Computed values

Q: What does PBE give for BeSc2P2S [P-6m2]?
A: The electron effective mass is 0.62 mₑ.

Q: What does r2SCAN give for paraelectric Ta2Bi2SrO9 [I4/mmm] (at a pressure of 4 GPa)?
A: The computed Eg^dir is 3.126 eV.
Experiment gives Ta2Bi2SrO9 (Cmc21) at ambient pressure a band gap of 3.94 eV (photoconductivity).

Task: estimate the PBE result for Mg3SSeTe [P3m1] (-0.5% [11-20] uniaxial strain).
Answer: directionally averaged hole effective mass (harmonic mean) 0.478 mₑ, strain energy per atom 0.102 meV per atom and uniaxial tensile stress (negative in compression) -0.226 GPa

Task: estimate the PET-OMat-S (machine-learned potential) result for tetragonal TiPbO3 [P4mm] (remark: doubtful: it relaxed to a cell whose proportions differ from the given one's by over 8%).
Answer: atomic volume 14.0 A^3/atom
As measured, it has a volume of 12.62 Å³/atom (298 K, diffraction).

Task: estimate the SevenNet-l3i5 (machine-learned potential) result for TiBr2 [Fm-3m].
Answer: ΔHf -0.73 eV per atom
In the lab, TiBr2 (P-3m1) shows a formation enthalpy of -407 kJ/mol (298 K).

Q: What does TPSS give for LaBiAl2O6 [P-3m1]?
A: The computed Eg^dir is 2.630 eV.

Task: estimate the PBE result for AuCu3-type In3Y [Pm-3m].
Answer: density of states within about 0.2 eV of the Fermi energy 0.458 states/eV per atom, VRH shear modulus G 24.37 GPa, E_VRH 63.48 GPa, elastic stiffness c11 84.18 GPa, elastic stiffness c12 38.30 GPa and elastic stiffness c44 25.37 GPa

Task: estimate the PBE result for MnLaSi2 [Cmcm] (+2.4% biaxial strain parallel to (100)).
Answer: cell parameter a 4.078 angstrom, lattice parameter b 18.15 angstrom, lattice constant c 4.123 angstrom, density ρ 5.441 g/cm3, mean NN distance 2.596 angstrom and minimum first-shell coordination distance d_min of Mn 2.405 angstrom
Experimentally, MnLaSi2 (Cmcm) has a = 4.191, b = 17.68, c = 4.073 Å (powder X-ray diffraction, on the paper's own axes).

Q: What does GW (G₀W₀@PBEsol) give for SiZrO4 [P-4m2] (at a pressure of 3 GPa)?
A: The computed Eg^dir is 3.880 eV.

Q: What does PBE+D3(BJ) give for HfSnS2Se2 [P3m1]?
A: The density ρ is 6.053 g/cm3, the mean NN distance is 2.610 angstrom, the cell parameter a is 3.705 angstrom, the lattice constant c is 11.98 angstrom and the ⟨dNN⟩ (Hf site, 6-fold coordination) is 2.615 angstrom.

Q: What does SevenNet-l3i5 (machine-learned potential) give for rock-salt PbTe [Fm-3m]?
A: The atomic volume is 35.4 A^3/atom.
Experiment gives PbTe (Fm-3m) a volume of 33.90 Å³/atom (diffraction).

Task: estimate the GFN1-xTB (tight binding) result for In4N3As [Pmm2].
Answer: atomic volume 19.1 A^3/atom

Q: What does PBEsol give for Co5PtFeMn [Pmmm] (+2% [010] uniaxial strain)?
A: The density of states within about 0.2 eV of the Fermi energy is 1.263 states/eV per atom, the spin polarisation of the electronic states near the Fermi level is -36.56 % and the maximum local spin moment is 2.953 Bohr magnetons.

Q: What does HSE06@PBE give for YLaO3 [P3m1] (+1.2% biaxial strain parallel to (0001))?
A: The computed band gap is 5.75 eV.

Task: estimate the PBE result for NdCr2Fe10 [Immm].
Answer: ΔHf 0.04 eV per atom

Task: estimate the PBE result for a 2D sheet of MoTeSe (remark: doubtful: the gap is so narrow that the bands may be crossed or inverted).
Answer: computed Eg^dir 0.268 eV

Task: estimate the SevenNet-0 (machine-learned potential) result for SnMg2SiN4 [I-4].
Answer: lowest zone-center optical phonon frequency (negative if imaginary) 218.2 cm-1

Task: estimate the SevenNet-l3i5+D3(BJ) (machine-learned potential) result for InAl3O6 [R-3].
Answer: ΔHf -2.66 eV per atom

Task: estimate the PBEsol result for orthorhombic CaCl2 [Pnnm] (+2% biaxial strain parallel to (100)).
Answer: strain energy per atom 2.428 meV per atom and mean biaxial stress (tension positive) 0.764 GPa

Task: estimate the PET-OMat-S (machine-learned potential) result for NiZr2 [I4/mcm] (-2.4% biaxial strain parallel to (001)).
Answer: strain energy per atom 10.95 meV per atom and mean biaxial stress (tension positive) -3.723 GPa

Q: What does PBEsol give for β-WP2?
A: The density of states within about 0.2 eV of the Fermi energy is 0.183 states/eV per atom.

Q: What does PBEsol give for NiSi [Pmmn] (-2.4% biaxial strain in the (100) plane)?
A: The first-shell Si bond distance (max.) is 2.384 angstrom and the out-of-plane strain ε⊥ for the (100) orientation is 4.709 %.

Task: estimate the PBEsol+D3(BJ) result for Al3As2Sb [P3m1] (remark: doubtful).
Answer: electron effective mass 0.10 mₑ

Task: estimate the PBEsol result for NiMoRuCu [F-43m].
Answer: ΔHf 0.17 eV per atom